Q: What does DFT-r2SCAN give for LuSbO4 (I41md)?
A: The formation energy is -2.51 eV/atom.

Q: What does DFT-PBE give for Ce2ZnAs4 (P-4m2)?
A: The atomic volume is 22.6 Å³ per atom.

Q: What does DFT-r2SCAN give for Sm4Fe3PdO12 (samarium iron palladium oxide) (P21/c)?
A: The atomic volume is 11.8 Å³ per atom.

Task: estimate the DFT-PBE result for BaNdRu2O6 (barium neodymium ruthenium oxide) (P4/mmm).
Answer: atomic volume 12.8 Å³ per atom

Task: estimate the r2SCAN+rVV10 result for CsCaRu4As4 (cesium calcium ruthenium arsenide) (P4/mmm).
Answer: atomic volume 20.9 Å³ per atom

Task: estimate the DFT-r2SCAN result for LiPdSi (lithium palladium silicide) (P4/nmm).
Answer: volumetric mass density 4.63 g/cm³, crystal binding energy relative to isolated atoms 3.90 eV/atom and DOS at EF 0.305 per eV per atom

Task: estimate the r2SCAN+U result for K8Ni2W3O16 (C2).
Answer: computed minimum direct energy gap 2.04 eV

Q: What does PET-MAD corrected by r2SCAN give for GeTa4O12 (I-4) (temperature: 1200)?
A: The mean αL (300–1200 K) from MD with a DFT-corrected interatomic potential is 4.6 10⁻⁶/K, the max-to-min spread Δα of the lattice-parameter expansion coefficients between 300 and 1200 K in MD simulations using a DFT-corrected interatomic potential is 3.3 10⁻⁶/K and the magnitude of the mean CLTE, 300 K to 1200 K is 4.6 10⁻⁶/K.

Q: What does DFT-r2SCAN give for Li2CuGeO4 (I-42m)?
A: The computed band-gap energy is 0.86 eV.

Q: What does DFT-r2SCAN give for NiOsB (nickel osmium boride) (Pnma)?
A: The computed band-gap energy is 0.00 eV.

Q: What does DFT-PBE give for PrRh2B2 (Fddd)?
A: The G is 44.7 GPa and the E-modulus is 123 GPa.

Experiment gives Cs2TeBr6 (Fm-3m) a volume of 35.85 Å³/atom (diffraction).
Q: What does DFT-r2SCAN give for vacancy-ordered double perovskite Cs2TeBr6?
A: The atomic volume is 37.7 Å³ per atom.

Task: estimate the r2SCAN+rVV10 result for Bi2HgTe4 (bismuth mercury telluride) (P63mc).
Answer: volumetric mass density 7.56 g/cm³, formation energy with respect to competing phases 49 meV per atom, crystal binding energy relative to isolated atoms 2.45 eV/atom and DOS at EF 0.02 per eV per atom

Q: What does DFT-PBE give for K4CrS4 (potassium chromium sulfide) (P-421c)?
A: The computed minimum direct energy gap is 0.96 eV.

Q: What does DFT-HSE06 give for TiGeSiO6 (I212121)?
A: The atomic volume is 13.4 Å³ per atom.

Task: estimate the DFT-r2SCAN result for ThCoGe (thorium cobalt germanide) (P4/nmm).
Answer: atomic volume 20.0 Å³ per atom